Simulation summary

| formula | symmetry | theory | remark | formation energy per atom [eV per atom] | lab value |
|---|---|---|---|---|---|
| potassium yttrium lutetium telluride (K3YLu2Te6) | No. 12 | SevenNet-0 (machine-learned potential) | - | -1.39 | - |
| AgCl6CuNaSc | No. 146 | BEEF-vdW | - | -1.52 | - |
| Ag2GePSr | No. 107 | DFT (LDA) | - | -0.48 | - |
| silicon dioxide | No. 82 | DFT (PBEsol) | - | -2.85 | SiO2 (alpha, P3121): formation enthalpy = -910.94 kJ/mol (298 K) |
| Cd7Se6Te | R3m | r²SCAN+SOC | doubtful: it includes the strain energy of another functional's geometry | -0.72 | - |
| silver bismuth oxide (AgBi3O6) | No. 10 | DFT (r2SCAN) | - | -0.97 | - |
| Fe2OsRuSi4Sr2 | No. 21 | DFT (LDA) | not the ground state; doubtful: it includes the strain energy of another functional's geometry | -0.48 | - |
| millerite (NiS) | R3m | DFT (LDA) | - | -0.58 | formation enthalpy = -82 kJ/mol, or -0.425 eV/atom (millerite, 298.15 K) |
| Zr2SeS | Imma | PET-OMAD-S (machine-learned potential) | - | -1.46 | - |
| tin lead telluride (SnPbTe2) | No. 166 | DFT (PBEsol) | - | -0.33 | - |
| Al3AuCaGe2La2 | No. 38 | AM05 | - | -0.67 | - |
| TiIrRhCu intermetallic | No. 216 | RPA@r²SCAN | - | -0.50 | - |
| Nb5Sn intermetallic | No. 65 | hybrid DFT (HSE06) | - | -0.17 | - |
| copper niobium oxide (Cu3Nb2O8) | No. 2 | DFT (PBEsol) | not the ground state | -1.67 | - |
| zirconium tantalum niobium boride (ZrTa2NbB4) | No. 25 | hybrid DFT (HSE06) | doubtful: it includes the strain energy of another functional's geometry | -0.90 | - |
| AsP2Sc4Te | No. 65 | DFT (PBEsol) | - | -1.42 | - |
| AsBaMn2P | No. 107 | hybrid DFT (HSE06) | doubtful: it relaxed to a cell whose proportions differ from the given one's by over 8% | -0.86 | - |
| AlAsInP | No. 160 | SCAN+rVV10 | - | -0.46 | - |
| AsP3Se2Te4 | No. 8 | r²SCAN+D4+SOC | - | 0.10 | - |
| platinum zinc boride (Pt2ZnB) | No. 74 | PET-MAD-S 1.6 (machine-learned potential) | - | -0.18 | - |
| RhGa3 | Pm-3m | DFT (PBEsol) | - | -0.17 | RhGa3 (P42/mnm): formation enthalpy = -179 kJ/mol (by direct synthesis calorimetry) |
| Al3As3GaP | No. 160 | vdW-DF-cx | doubtful: it includes the strain energy of another functional's geometry | -0.46 | - |
| Ta2TiNi intermetallic | No. 99 | mBEEF | - | -0.10 | - |
| Hf4S2Se5Te | P3m1 | r²SCAN+D3(BJ) | - | -1.56 | - |
| Lu2O2S | P-3m1 | DFT (PBEsol) | - | -3.22 | - |
| tantalum niobium tungsten oxide (Ta2NbWO6) | No. 146 | hybrid DFT (HSE06) | - | -1.92 | - |
| In2O11Si4 | No. 2 | HSE06+D3(BJ) | - | -2.36 | - |
| barium strontium titanium oxide (BaSr3Ti4O12) | No. 123 | MACE-MPA-0 (machine-learned potential) | - | -3.28 | - |
| indium bismuth chloride (InBiCl6) | No. 149 | BEEF-vdW | - | -1.19 | - |
| disodium trisulfide | No. 43 | rev-vdW-DF2 | doubtful: it includes the strain energy of another functional's geometry | -0.78 | Na2S3 (phase not stated): formation enthalpy = -103.4 kcal/mol (298 K) |
| NbSSe3W | No. 156 | DFT (LDA) | doubtful: it includes the strain energy of another functional's geometry | -0.83 | - |
| SrRhFeB2 | I-4m2 | DFT (r2SCAN) | doubtful: a missing or small moment may come from starting with too little spin, or none | -0.28 | - |